Simulation summary

At the PBEsol level, Cu₂CdSnTe₄ in I4̄2m shows a lattice constant a of 6.188 Å, a c of 12.25 Å, a crystallographic density Dx of 6.147 g/cm3, a mean nearest-neighbor separation of 2.615 Å, a minimum first-shell distance around Cd of 2.805 Å and a maximum first-shell Cd–neighbour separation r_max of 2.805 Å. Measurements on Cu2CdSnTe4 (I-42m) find a = 6.198, c = 12.256 Å (powder) and a density of 6.1318 g/cm³ (tetragonal, calculated from lattice parameters, X-ray diffraction).
According to PBEsol, PbSiGe₂ in P4̄m2 (under uniaxial strain of -0.5% in the [110] direction) has a lattice constant a of 4.140 Å, a c of 6.024 Å, a crystallographic density Dx of 6.120 g/cm3, a mean nearest-neighbor separation of 2.507 Å, a minimum first-shell distance around Ge of 2.449 Å and a maximum first-shell Ge–neighbour separation r_max of 2.681 Å.
According to PBEsol, In₂GaSb₃ in Imm2 has a lattice constant a of 4.521 Å, a b-axis length of 13.54 Å, a c of 6.374 Å, a crystallographic density Dx of 5.657 g/cm3, a mean nearest-neighbor separation of 2.708 Å and a minimum first-shell distance around Ga of 2.648 Å.
At the PBEsol level, HfGe₂SiO₈ in Cmmm (under uniaxial strain of +2.4% in the [010] direction) shows a lattice constant a of 6.239 Å, a b-axis length of 6.547 Å, a c of 5.845 Å, a crystallographic density Dx of 6.674 g/cm3, a mean nearest-neighbor separation of 1.867 Å and a minimum first-shell distance around Hf of 2.030 Å.
At the PBE+U level, GdNiSi in P2₁/c shows a lattice constant a of 10.37 Å, a b-axis length of 5.636 Å, a c of 7.427 Å and a lattice angle β of the conventional cell of 92.20 degrees.
At the PBE level, TiVO₄ in P2₁/c (under uniaxial strain of -2.4% in the [100] direction) shows a lattice constant a of 5.326 Å, a b-axis length of 4.681 Å, a c of 5.413 Å, a crystallographic density Dx of 4.396 g/cm3, a mean nearest-neighbor separation of 1.923 Å and a minimum first-shell distance around O of 1.907 Å.
At the PBEsol level, InGaAl2O6 in Cm (+0.75% biaxial strain in the (010) plane) shows a lattice constant a of 12.41 Å, a b-axis length of 3.055 Å, a c of 5.938 Å, a crystallographic density Dx of 5.069 g/cm3, a mean nearest-neighbor separation of 1.856 Å and a minimum first-shell distance around Al of 1.771 Å.
At the r²SCAN level, Si3C in P3m1 (+1.6% biaxial strain in the (0001) plane) shows a lattice constant a of 3.475 Å, a c of 17.72 Å, a crystallographic density Dx of 2.588 g/cm3, a mean nearest-neighbor separation of 2.053 Å, a minimum first-shell distance around Si of 1.925 Å and a maximum first-shell Si–neighbour separation r_max of 2.353 Å.
At the PBEsol level, ZrTiN₂ in R3̄m shows a lattice constant a of 3.108 Å, a c of 15.16 Å, a crystallographic density Dx of 6.562 g/cm3, a mean nearest-neighbor separation of 2.171 Å, a minimum first-shell distance around Zr of 2.246 Å and a maximum first-shell Zr–neighbour separation r_max of 2.246 Å.
At the PBEsol level, monoclinic WO₃ in P2₁/c ((001)-plane biaxial strain: +2%) shows a lattice constant a of 7.768 Å, a b-axis length of 7.649 Å, a c of 7.512 Å, a crystallographic density Dx of 6.900 g/cm3, a mean nearest-neighbor separation of 1.816 Å and a minimum first-shell distance around O of 1.791 Å. Experiment gives WO3 (monoclinic, P21/c) a = 7.297, b = 7.528, c = 7.68 Å (powder, P21/n setting, XRD Rietveld refinement, on the paper's own axes). Experiment gives unstrained WO3 (P21/c) a density of 7.16 g/cm³.
At the PBE level, Cu₄CoNiSn₂ in Amm2 (under uniaxial strain of +1.2% in the [001] direction) shows a lattice constant a of 4.309 Å, a b-axis length of 5.324 Å, a c of 9.708 Å, a crystallographic density Dx of 9.084 g/cm3, a mean nearest-neighbor separation of 2.578 Å and a minimum first-shell distance around Cu of 2.521 Å.
At the PBEsol level, wurtzite InN in P63mc shows a lattice constant a of 3.532 Å, a c of 5.707 Å, a crystallographic density Dx of 6.940 g/cm3, a mean nearest-neighbor separation of 2.153 Å and a shortest In nearest-neighbor distance of 2.153 Å. Measurements on it find a = 3.533, c = 5.693 Å (hexagonal) and a density of 6.81 g/cm³ (298 K).
At the PBEsol level, paraelectric LiNbO₃ (pressure: 10 GPa) shows a lattice constant a of 5.089 Å, a c of 13.37 Å, a crystallographic density Dx of 4.913 g/cm3, a mean nearest-neighbor separation of 1.901 Å, a minimum first-shell distance around O of 1.887 Å and a maximum first-shell O–neighbour separation r_max of 1.957 Å. Experiment gives LiNbO3 (R-3c) at ambient pressure a = 5.138, c = 13.499 Å (diffraction). Experiment gives LiNbO3 (trigonal, R3c) at ambient pressure a density of 4.65 g/cm³.
According to PBE, HfZr₂CN₂ in P3m1 (pressure: 2 GPa) has a lattice constant a of 3.258 Å, a c of 7.962 Å, a crystallographic density Dx of 9.094 g/cm3, a mean nearest-neighbor separation of 2.287 Å, a minimum first-shell distance around N of 2.277 Å and a maximum first-shell N–neighbour separation r_max of 2.332 Å.
At the PBE level, Cs₂SnICl₅ in I4mm shows a lattice constant a of 7.925 Å, a c of 10.66 Å, a crystallographic density Dx of 3.416 g/cm3, a mean nearest-neighbor separation of 2.834 Å, a minimum first-shell distance around Cl of 2.464 Å and a maximum first-shell Cl–neighbour separation r_max of 2.494 Å.
According to PBE, Sc₂GaAlN₄ in R3m has a lattice constant a of 3.089 Å, a c of 30.02 Å, a crystallographic density Dx of 4.873 g/cm3, a mean nearest-neighbor separation of 2.160 Å, a minimum first-shell distance around Al of 2.112 Å and a maximum first-shell Al–neighbour separation r_max of 2.115 Å.
According to PBE, Ga4Al2P3Sb3 in P-4m2 has a lattice constant a of 4.141 Å, a c of 17.61 Å, a crystallographic density Dx of 4.350 g/cm3, a mean nearest-neighbor separation of 2.494 Å, a minimum first-shell distance around Al of 2.439 Å and a maximum first-shell Al–neighbour separation r_max of 2.638 Å.
At the PBEsol level, Ag₂CuSn in Pmn2₁ ((100)-plane biaxial strain: -1.6%) shows a lattice constant a of 4.688 Å, a b-axis length of 4.897 Å, a c of 5.764 Å, a crystallographic density Dx of 9.989 g/cm3, a mean nearest-neighbor separation of 2.783 Å and a minimum first-shell distance around Cu of 2.811 Å.
At the PBEsol level, Li₂TaNbO₆ in C2 (under uniaxial strain of +3.6% in the [010] direction) shows a lattice constant a of 4.979 Å, a b-axis length of 9.940 Å, a c of 5.042 Å, a crystallographic density Dx of 5.195 g/cm3, a mean nearest-neighbor separation of 1.970 Å and a minimum first-shell distance around Li of 2.035 Å.
According to PBEsol, Sr3ZrTi2O9 in P-3m1 (-1.5% biaxial strain in the (11-20) plane) has a lattice constant a of 5.566 Å, a c of 6.794 Å, a crystallographic density Dx of 5.341 g/cm3, a mean nearest-neighbor separation of 2.099 Å, a minimum first-shell distance around Sr of 2.733 Å and a maximum first-shell Sr–neighbour separation r_max of 2.850 Å.
According to PBE, CoPtPdNi in P4mm has a lattice constant a of 2.695 Å, a c of 7.354 Å, a crystallographic density Dx of 13.03 g/cm3 and a mean nearest-neighbor separation of 2.642 Å.
At the PBEsol level, W₂Mo in P3̄m1 shows a lattice constant a of 4.453 Å, a c of 2.726 Å, a crystallographic density Dx of 16.44 g/cm3 and a mean nearest-neighbor separation of 2.725 Å.
At the PBE level, BaPd2SbBi in Pmm2 (+2.4% biaxial strain in the (001) plane) shows a lattice constant a of 4.985 Å, a b-axis length of 4.995 Å, a c of 10.68 Å, a crystallographic density Dx of 8.502 g/cm3, a mean nearest-neighbor separation of 2.934 Å and a minimum first-shell distance around Pd of 2.714 Å.
According to PBE, BaNi₂P₂ in I4/mmm ((001)-plane biaxial strain: +1%) has a lattice constant a of 3.993 Å, a c of 11.83 Å, a crystallographic density Dx of 5.573 g/cm3, a mean nearest-neighbor separation of 2.489 Å, a minimum first-shell distance around Ba of 3.403 Å and a maximum first-shell Ba–neighbour separation r_max of 4.017 Å. Experimentally, unstrained BaNi2P2 (I4/mmm) has a = 3.947, c = 11.82 Å.
According to PBEsol, HfZrMo₄ in F4̄3m (pressure: 10 GPa) has a lattice constant a of 7.403 Å, a crystallographic density Dx of 10.70 g/cm3, a mean nearest-neighbor separation of 2.768 Å, a minimum first-shell distance around Zr of 3.069 Å, a maximum first-shell Zr–neighbour separation r_max of 3.206 Å and a relative volume variation of -4.345 %.
According to PBEsol, Fe3Co3PtNi5 in Pm (+2.4% uniaxial strain along [001]) has a lattice constant a of 5.031 Å, a b-axis length of 3.465 Å, a c of 8.081 Å, a crystallographic density Dx of 10.37 g/cm3, a mean nearest-neighbor separation of 2.445 Å and a minimum first-shell distance around Co of 2.396 Å.
At the PBE+D3(BJ) level, Mo₃ReS₅Se₃ in Cm ((100)-plane biaxial strain: +2.4%) shows a lattice constant a of 25.06 Å, a b-axis length of 3.249 Å, a c of 5.646 Å, a crystallographic density Dx of 6.459 g/cm3, a mean nearest-neighbor separation of 2.434 Å and a minimum first-shell distance around Mo of 2.403 Å.
At the PBEsol level, BaSrMnWO6 in F-43m (at 16 GPa) shows a lattice constant a of 7.641 Å, a crystallographic density Dx of 8.335 g/cm3, a mean nearest-neighbor separation of 2.061 Å, a maximum first-shell O–neighbour separation r_max of 1.923 Å and a relative volume variation of -15.21 %.
According to PBE+D3(BJ), Ga₂SSe₂ in P3m1 (pressure: 3 GPa) has a lattice constant a of 3.608 Å, a c of 8.658 Å, a crystallographic density Dx of 5.604 g/cm3, a mean nearest-neighbor separation of 2.470 Å and an average nearest-neighbor distance at the 6-coordinate Ga site of 2.567 Å.
According to PBE, InGa₂Al₃N₆ in Cm has a lattice constant a of 11.92 Å, a b-axis length of 3.222 Å, a c of 7.662 Å, a crystallographic density Dx of 4.900 g/cm3, a mean nearest-neighbor separation of 1.938 Å and a lattice angle β of the conventional cell of 105.0 degrees.
According to rVV10, CdSnO2 in Cmc21 has a lattice constant a of 4.599 Å, a b-axis length of 5.107 Å, a c of 10.80 Å, a crystallographic density Dx of 6.886 g/cm3 and a mean nearest-neighbor separation of 2.159 Å.
According to PBE+D3(BJ), SiC₃ in Pmm2 has a lattice constant a of 2.804 Å, a b-axis length of 6.432 Å, a c of 5.144 Å, a crystallographic density Dx of 2.296 g/cm3, a mean nearest-neighbor separation of 1.548 Å and a minimum first-shell distance around C of 1.348 Å.